At the PBEsol level, MnCoCu2O4 (I-4m2, tetragonal) shows a mean atomic volume of 9.4 Å3/atom.
According to PET-OMat-S (machine-learned potential), NbLaO4 (P-4m2, tetragonal) has a mean atomic volume of 12.9 Å3/atom. Experiment gives NbLaO4 (C2/c) a volume of 13.95 Å³/atom (diffraction).
According to r²SCAN, GeSi3C6 (Cm, monoclinic) has a mean atomic volume of 9.8 Å3/atom.
At the PET-OMat-S (machine-learned potential) level, Al2In3As3P2 (R3m, rhombohedral) shows a mean atomic volume of 25.8 Å3/atom.